PET-OMAD-S (machine-learned potential) run on zinc-blende ZnS (F-43m) finished: volume = 19.2 A^3/atom; vs experiment: volume = 19.78 Å³/atom (diffraction)
PBEsol run on C15 HfW2 (Fd-3m) finished: λep = 0.212, mean free path of electrons at 300 K = 15.15 nm
PBEsol run on tetragonal Li2CN2 (I4/mmm) finished: C33 = 141.6 GPa, C44 = 6.84 GPa, ν (Hill average) = 0.361, aggregate compressional wave velocity VP = 6.872 km s⁻¹, polycrystalline transverse sound velocity = 3.201 km s⁻¹, Debye temperature from elastic wave velocities = 473.6 K
PBEsol run on tetragonal AlCuAgNb (P4mm) finished: Debye temperature from elastic wave velocities = 386.5 K
PBEsol run on HfZr2N3 (I4/mmm) (remark: without LO-TO splitting) finished: maximum zone-center phonon frequency (no LO-TO splitting) = 520 cm⁻¹
PBEsol run on AlB2N2P (I-4m2), +2.4% biaxial strain in the (001) plane finished: aggregate compressional wave velocity VP = 11.34 km s⁻¹, polycrystalline transverse sound velocity = 7.066 km s⁻¹, Debye temperature from elastic wave velocities = 1091 K
r2SCAN run on hexagonal Ag3Ni (P-6m2) finished: ⟨ρλ⟩ (orientational average) = 8.778 10⁻¹⁶ Ω m², (ρλ)_ab = 7.929 10⁻¹⁶ Ω m², c-axis resistivity scaling figure of merit (ρ0λ) = 11.17 10⁻¹⁶ Ω m²
GW (G₀W₀@PBE) run on half-Heusler ZnLiAs (F-43m) finished: calculated direct band gap = 1.444 eV; vs experiment: band gap = 1.5 eV (direct)
PBEsol run on tetragonal MoWGe (I-4m2) (remark: without LO-TO splitting) finished: maximum zone-center phonon frequency (no LO-TO splitting) = 227 cm⁻¹
r2SCANh run on antifluorite Li2Te finished: calculated direct band gap = 4.371 eV
r2SCAN run on tetragonal MoSiAs (P4/nmm) finished: density of states within about 0.2 eV of the Fermi energy = 0.538 states/eV per atom
PBEsol run on Cr3Si (Pm-3n) finished: incompressibility = 269 GPa
LDA run on Al3Cu (Pm-3m) finished: density of states within about 0.4 eV of the Fermi energy = 0.350 states/eV per atom
PBEsol run on tetragonal CdTi (P4/nmm) finished: c-axis resistivity scaling figure of merit (ρ0λ) = 19.98 10⁻¹⁶ Ω m²
PW91 run on α-GeTe (R3m), -2% biaxial strain in the (0001) plane finished: me* = 0.46 m_e
PBE run on cubic MoNb (Pm-3m) finished: density of states within about 0.2 eV of the Fermi energy = 0.596 states/eV per atom, arithmetic mean of the Voigt and Reuss shear moduli = 78.56 GPa, VRH Young's modulus = 210.1 GPa, C11 = 370.8 GPa, C12 = 138.0 GPa, C44 = 60.10 GPa